First-principles data

| Crystal | Symmetry | System | Method | Remark | Index of refraction (n) | Birefringence | experimental value |
|---|---|---|---|---|---|---|---|
| MgO (magnesium oxide) | - | - | PBE+D3 | of the electrons alone, at long wavelengths | 1.79 | 0.000 | refractive index 1.74 (mean index) |
| orthorhombic lanthanum gallate | - | using r2SCAN+D4 cell and atomic positions | r²SCAN | of the electrons alone, at long wavelengths | 2.15 | 0.0364 | - |
| orthorhombic BaTm2ZnO5 | Pnma | - | r²SCAN | of the electrons alone, at long wavelengths | 2.04 | 0.0174 | - |
| tetragonal HgIn2Te4 | I-42m | - | PBE0 | of the electrons alone, at long wavelengths | 2.93 | 0.00529 | - |
| h-yttrium indium oxide | - | - | r2SCAN+D3 | of the electrons alone, at long wavelengths | 2.01 | 0.0273 | - |
| orthorhombic perovskite terbium orthoferrite | - | - | revPBE+D3 | of the electrons alone, at long wavelengths | 3.31 | 0.192 | - |
| Ca3Al2Si3O12 garnet | - | - | BLYP | of the electrons alone, at long wavelengths | 1.78 | 0.000 | refractive index 1.74 (grossular garnet, at 589 nm, approximate) |
| beryllonite (NaBePO4) | P21/c | - | r2SCANh | of the electrons alone, at long wavelengths | 1.55 | 0.00955 | refractive index 1.558 (beryllonite, at 589 nm, monoclinic mineral), size of the birefringence 0.009 (beryllonite, single crystal, at 589 nm) |
| zinc-blende aluminum phosphide | F-43m | - | revPBE+D3 | of the electrons alone, at long wavelengths | 2.82 | 0.000 | refractive index 3 (zincblende, 298 K) |
| α-germanium monosulfide | - | - | r2SCANh | of the electrons alone, at long wavelengths | 2.94 | 0.181 | refractive index 3.267 (at 589 nm) |
| monoclinic K2Mo3O10 (potassium trimolybdate) | C2/c | - | GGA-PBE | of the electrons alone, at long wavelengths | 1.76 | 0.102 | - |
| gahnite (zinc aluminate) | - | - | revPBE | of the electrons alone, at long wavelengths | 1.87 | 0.000 | refractive index 1.79 (gahnite, at 589 nm, natural mineral) |
| Zn2Te3O8 | C2/c | - | GGA-PBEsol | of the electrons alone, at long wavelengths | 2.13 | 0.279 | - |
| rock-salt potassium iodide | - | - | r2SCAN+D3 | of the electrons alone, at long wavelengths | 1.67 | 0.000 | refractive index 1.673 (average index) |
| YIG garnet | - | - | RPBE | of the electrons alone, at long wavelengths | 2.91 | 0.000 | refractive index 2.22 (single crystal, at 1153 nm) |
| monoclinic lanthanum phosphate | - | - | HSE06+D3 | of the electrons alone, at long wavelengths | 1.79 | 0.0551 | refractive index 1.785 (monazite, at 589 nm, least principal value) |
| 2H-molybdenum diselenide | P63/mmc | - | HSE | of the electrons alone, at long wavelengths | 3.25 | 1.66 | refractive index 4.93 (2H, at 590 nm, Kramers-Kronig reflectivity), size of the birefringence 1.44 (layered, uniaxial, at 1550 nm, optically negative, spectroscopic ellipsometry) |
| rock-salt NaCl | Fm-3m | - | r2SCANh | of the electrons alone, at long wavelengths | 1.54 | 0.000 | refractive index 1.544 (halite, cubic, at 589 nm) |
| rock-salt rubidium bromide | - | - | GGA-PBE | of the electrons alone, at long wavelengths | 1.57 | 0.000 | refractive index 1.553 (powder, at 589 nm, grain immersion in white light) |
| perovskite KCoF3 | Pm-3m | - | PBEsol+U | of the electrons alone, at long wavelengths, on the crystal relaxed again in that, with a U of 3.32 eV on Co | 1.60 | 0.00180 | refractive index 1.468 (powder, at 589 nm, grain immersion) |
| cubic nickel(II) oxide | - | structure from r2SCAN with a Hubbard U correction | r2SCAN+U with independent particles and HSE06's gap, at long wavelengths | - | 2.19 | 0.00178 | refractive index 2.27 (bunsenite, rock-salt, at 671 nm), size of the birefringence 0.003 (at 590 nm, thin layer, single antiferromagnetic domain below Néel temperature, optic axis [111], approximate) |
| villiaumite (sodium fluoride) | - | - | HSE | of the electrons alone, at long wavelengths | 1.33 | 0.000 | refractive index 1.34 |
| triclinic Ag6Mo10O33 | P-1 | - | PBE+D3 | of the electrons alone, at long wavelengths | 2.33 | 0.222 | - |
| ilmenite-type magnesium titanate | - | based on the r2SCAN crystal structure | r2SCAN with independent particles and HSE06's gap, at long wavelengths | - | 2.05 | 0.167 | refractive index 2.19 (geikielite (hexagonal), mean index) |